hexagonal zinc monoselenide, +1.5% (0001) biaxial strain | PBEsol | volume: 22.9 Å³/atom [lab value: unstrained ZnSe (P63mc): volume = 22.39 Å³/atom (diffraction)]
Ca3Zn4P4 (space group Immm) | PET-OMAD-S (machine-learned potential) | volume: 18.2 Å³/atom
Ni3Sb2PCl (space group C2), uniaxial strain ∥ [001]: -1% | PBEsol | volume: 16.5 Å³/atom
Ti2Se (space group P-3m1) | PBEsol | volume: 17.2 Å³/atom [lab value: Ti2Se (Pnnm): volume = 16.46 Å³/atom (diffraction)]
AuO2 (gold dioxide) (space group Fmmm), +3% (001) biaxial strain | rev-vdW-DF2 | volume: 17.1 Å³/atom
SnSi11 (space group P-4m2), +2% biaxial strain in the (001) plane | PBEsol | volume: 21.6 Å³/atom
CSi7 (space group Amm2), +0.5% uniaxial strain along [010] | GFN1-xTB (tight binding) | volume: 19.1 Å³/atom
In2GaPAs2 (space group P3m1), uniaxial strain ∥ [0001]: +1% | PBEsol | volume: 25.6 Å³/atom
low cristobalite (silicon(IV) oxide), pressure: 6 GPa | PBE | volume: 11.4 Å³/atom [lab value: SiO2 (P41212) at ambient pressure: volume = 14.35 Å³/atom (diffraction)]
AlB3As4 (space group Imm2) | PBE+D3(BJ) (remark: doubtful: it relaxed to a cell whose proportions differ from the given one's by over 8%) | volume: 19.3 Å³/atom
ordered AlAs0.5Sb0.5 (space group P3m1), -3% (0001) biaxial strain | PBEsol | volume: 24.9 Å³/atom
Tl2AuNiSn2 (space group Pna2_1) | PBE | volume: 24.3 Å³/atom
BaAl4 (space group I4/mmm), pressure: 4 GPa | PBEsol | volume: 21.5 Å³/atom
LiZnPS4 (lithium zinc thiophosphate) (space group I-4), -3% (001) biaxial strain | SevenNet-l3i5 (machine-learned potential) | volume: 21.5 Å³/atom [lab value: unstrained LiZnPS4 (I-4): volume = 20.96 Å³/atom (diffraction)]
Ag2CuSn (space group P21/m) | PBEsol | volume: 16.8 Å³/atom
ordered Cd0.5Hg0.5S0.5Te0.5 (space group Pmm2) | PBEsol | volume: 29.6 Å³/atom
ordered Si0.5Ge0.5 (space group Ama2) | GFN1-xTB (tight binding) | volume: 23.1 Å³/atom
NiCo2Si6 (space group P-3m1), pressure: 5 GPa | PBE | volume: 12.7 Å³/atom
c-boron nitride | PBEsol | volume: 5.9 Å³/atom [lab value: volume = 5.91 Å³/atom (diffraction)]
Hf2Ti2MoN5 (space group R3m) | LDA | volume: 10.1 Å³/atom
Ti3SiGe4 (space group P-43m) | PBEsol | volume: 23.7 Å³/atom
TiTaMo4 (space group P2/m) | EAM (force field) | volume: 16.3 Å³/atom
B1 strontium monotelluride | PBEsol | volume: 36.1 Å³/atom
Zr3N2O3 (space group Cmc21) | WC | volume: 14.3 Å³/atom